Calculated properties

| Crystal | Space group | System | Functional | Result | measured |
|---|---|---|---|---|---|
| Ce$_{3}$SbTe$_{2}$ | Immm, orthorhombic | - | r2SCAN+rVV10 | magnetic moment per atom 0.00 μB/atom | - |
| CuAl3As2Se2 | P-4m2 | gap: HSE06, wavelength: 1550, thickness: 500 | r2SCAN with independent particles and HSE06's gap | variation of the optical absorption onset with polarisation 0.27 eV; α at λ = 1550 nm 0.00 per μm; theoretical maximum solar cell efficiency for a film 500 nm thick 16.4 %; ε$_{∞}$ (IPA) 7.06 | - |
| Tl2Ni3F8 | R-3m | - | r2SCAN+U | volume per atom 16.2 Å³ per atom | - |
| Cu$_{3}$Mg$_{2}$AsO$_{6}$ | R-3c, rhombohedral | - | DFT-r2SCAN | formation energy from the elements -1.65 eV atom⁻¹ | - |
| Zn$_{3}$BeS$_{4}$ (zinc beryllium sulfide) | I-42m, tetragonal | - | DFT-r2SCAN | ρ$_{calc}$ 3.81 g cm⁻³; energy relative to competing phases 11 meV atom⁻¹; E$_{coh}$ 3.52 eV atom⁻¹ | - |
| Cu$_{2}$MgSnTe$_{4}$ (copper magnesium tin telluride) | I-42m, tetragonal | temperature: 300, mass of: Te, mass: 79.0 | Boltzmann equation in r2SCAN, with Te's mass set to 79 | average lattice thermal conductivity at 300 K (BTE, r2SCAN) with the atomic mass of one element changed 5.47 W m⁻¹ K⁻¹; lattice thermal conductivity along the most conductive direction at 300 K (BTE, r2SCAN, atomic mass of one element changed) 5.68 W m⁻¹ K⁻¹; smallest principal component of the lattice thermal conductivity tensor at 300 K from the Boltzmann transport equation with r²SCAN and a modified mass for one element 5.06 W m⁻¹ K⁻¹; ratio of κ$_{ph}$ along the most conductive direction to that along the least conductive at 300 K with one element assigned a different mass (Boltzmann transport, r²SCAN meta-GGA) 1.12; orientationally averaged lattice thermal conductivity κ$_{l}$ at 300 K with monoisotopic elements and mass substitution on one species (Peierls–Boltzmann equation, r2SCAN) 5.54 W m⁻¹ K⁻¹; mean relative phonon linewidth at 300 K (BTE, r2SCAN, one element's mass changed) 1.89 % | - |
| Co$_{5}$Os$_{3}$ intermetallic | Cmmm, orthorhombic | - | DFT-r2SCAN | rigidity modulus 136 GPa; elastic modulus 348 GPa | - |
| CuMnGaSe$_{3}$ (copper manganese gallium selenide) | Cm, monoclinic | - | DFT-r2SCAN | volume per atom 22.9 Å³ per atom | - |
| YPt$_{7}$Si$_{2}$ (yttrium platinum silicide) | I4/mmm, tetragonal | - | r2SCAN+rVV10 | ρ$_{calc}$ 15.66 g cm⁻³; energy relative to competing phases 0 meV atom⁻¹; E$_{coh}$ 6.55 eV atom⁻¹; electronic density of states at the Fermi level N(E$_{F}$) 0.27 per eV per atom | - |
| delafossite CuTaN$_{2}$ | R-3m, rhombohedral | - | DFT-r2SCAN | formation energy from the elements -0.70 eV atom⁻¹ | - |
| Sr2La2MgTi3O12 | P1 | - | DFT-HSE06 | calculated E$_{g}$ 3.66 eV | - |
| Hg$_{3}$BeTe$_{4}$ (mercury beryllium telluride) | P-43m, cubic | temperature: 300, mass of: Hg, mass: 112.4 | Boltzmann equation in r2SCAN+rVV10, with Hg's mass set to 112.4 | average lattice thermal conductivity at 300 K (BTE, r2SCAN) with the atomic mass of one element changed 0.95 W m⁻¹ K⁻¹; lattice thermal conductivity along the most conductive direction at 300 K (BTE, r2SCAN, atomic mass of one element changed) 0.95 W m⁻¹ K⁻¹; smallest principal component of the lattice thermal conductivity tensor at 300 K from the Boltzmann transport equation with r²SCAN and a modified mass for one element 0.95 W m⁻¹ K⁻¹; ratio of κ$_{ph}$ along the most conductive direction to that along the least conductive at 300 K with one element assigned a different mass (Boltzmann transport, r²SCAN meta-GGA) 1.00; orientationally averaged lattice thermal conductivity κ$_{l}$ at 300 K with monoisotopic elements and mass substitution on one species (Peierls–Boltzmann equation, r2SCAN) 0.96 W m⁻¹ K⁻¹; mean relative phonon linewidth at 300 K (BTE, r2SCAN, one element's mass changed) 7.08 % | - |
| ZnSbO$_{2}$Cl | P2$_{1}$/m, monoclinic | - | r2SCAN+rVV10 | formation energy from the elements -1.49 eV atom⁻¹ | - |
| Sr5CaO6 | C2/m | - | DFT-HSE06 | κ$_{ph}$(300 K) along a from HSE06 Boltzmann transport calculations 6.34 W m⁻¹ K⁻¹; HSE06-BTE κ$_{l}$ ∥ b at 300 K 5.26 W m⁻¹ K⁻¹; lattice part of the thermal conductivity parallel to c at 300 K (Boltzmann transport theory, HSE06 hybrid DFT) 6.08 W m⁻¹ K⁻¹; phonon mean free path at 50% cumulative lattice thermal conductivity at 300 K (BTE, HSE06) 52.1 nm; isotropic average of κ$_{l}$ at 300 K in the absence of isotopic disorder (HSE06 Boltzmann transport calculation) 5.79 W m⁻¹ K⁻¹; Γ$_{4ph}$/Γ$_{total}$ of heat-carrying modes (300 K, BTE, HSE06) 8.6 % | - |
| LaVO$_{3}$ (lanthanum vanadium oxide) | Pnma, orthorhombic | - | DFT-r2SCAN | ρ$_{calc}$ 6.56 g cm⁻³; energy relative to competing phases -53 meV atom⁻¹; E$_{coh}$ 6.71 eV atom⁻¹ | - |
| NaLi$_{3}$Sr$_{2}$Cd$_{12}$ intermetallic | P-6m2, hexagonal | (0001) facet | DFT-r2SCAN | surface energy 0.64 J/m^2 | - |
| HfMoO$_{4}$ (hafnium molybdenum oxide) | C2/m, monoclinic | - | DFT-r2SCAN | largest atomic magnetic moment 0.36 Bohr magnetons; magnetisation μ$_{0M}$ 0.00 T; energy by which FM order is favored over the best competing order -9 meV per magnetic atom | - |
| 2H delafossite YCuO$_{2}$ | - | - | DFT-r2SCAN | clamped-ion permittivity ε$_{∞}$ computed with the r2SCAN functional 4.64 | - |
| Sc$_{2}$MoO$_{6}$ (scandium molybdenum oxide) | P321, trigonal | - | r2SCAN+rVV10 | volume per atom 11.5 Å³ per atom | - |
| Co$_{8}$Ge (cobalt germanide) | I4/mmm, tetragonal | - | DFT-r2SCAN | magnetic moment per atom 1.58 μB/atom | - |
| Ta$_{5}$N$_{6}$ (tantalum nitride) | P6$_{3}$/mcm, hexagonal | (11-22) facet | DFT-r2SCAN | surface energy 2.21 J/m^2 | - |
| Heusler-type Mn$_{3}$Si | - | - | DFT-r2SCAN | calculated E$_{g}$ 0.00 eV | band gap = 0 eV (a metal, no gap) |
| Ta$_{7}$Mo$_{5}$ intermetallic | Cmmm, orthorhombic | - | DFT-r2SCAN | ρ$_{calc}$ 14.29 g cm⁻³; energy relative to competing phases 59 meV atom⁻¹; E$_{coh}$ 7.11 eV atom⁻¹; electronic density of states at the Fermi level N(E$_{F}$) 0.77 per eV per atom | - |
| CdAlSbSe | R3m, rhombohedral | - | r2SCAN+rVV10 with the gap of HSE06, with independent particles | k$_{film}$(633 nm) 0.09; 633 nm refractive index (RI) of the film 3.10 | - |